Calculated properties

Task: estimate the HSE result for TlBeF3 [P-62m].
Answer: theoretical band gap 5.36 eV

Q: What does GGA-PBEsol give for RbSmTe2 [#166] (remark: 4f levels left out)?
A: The theoretical least direct gap is 1.90 eV.

Task: estimate the GGA-PBE result for LiMnSnS4 [#74].
Answer: formation energy -0.69 eV/atom

Task: estimate the r²SCAN result for Y2Rh3Sn5 [Cmc21].
Answer: density 8.54 g/cm³, energy above competing phases -21 meV/atom, cohesive energy 4.84 eV/atom and states at Fermi level 0.40 per eV per atom

Q: What does GGA-PBE give for β-MnO2 [P42/mnm]?
A: The bulk modulus is 222 GPa.
As measured, it has a bulk modulus of 260 GPa (pyrolusite, isothermal).

Q: What does PET-MAD corrected by r²SCAN, by classical dynamics at 300 K give for CuNbO3 [C2/m] (temperature: 1200)?
A: The linear thermal expansion at 300 K in dynamics under a potential corrected by DFT is 0.9 10⁻⁶/K.

Q: What does r²SCAN+rVV10 give for Ba2BiH [#62]?
A: The magnetic moment is 0.00 μB/atom.

Q: What does the Bethe-Salpeter equation (on r²SCAN's bands) give for BaSrCaP2 [#156]?
A: The binding energy of the lowest singlet exciton by the Bethe-Salpeter equation is 0.228 eV, the height of the first bright exciton above the lowest singlet is 22 meV, the total oscillator strength of the first bright exciton is 0.51 per nm³, the best-polarised oscillator strength of the first bright exciton is 0.8 per nm³ and the height of the lowest singlet exciton above the lowest triplet is 20.7 meV.

Task: estimate the r²SCAN result for Na3MgNbO5 [P1].
Answer: magnetic moment 0.00 μB/atom

Q: What does r²SCAN give for NiNb3N2 [#187]?
A: The magnetic moment is 0.00 μB/atom.

Q: What does HSEsol give for KAg2NbS4 [#121]?
A: The theoretical least direct gap is 1.50 eV, the density is 4.02 g/cm³ and the energy above competing phases is 64 meV/atom.

Q: What does r²SCAN+rVV10 give for NaOH [#40]?
A: The volume is 9.3 Å³/atom.
When NaOH (P21/m) is measured, the volume is 10.98 Å³/atom (diffraction).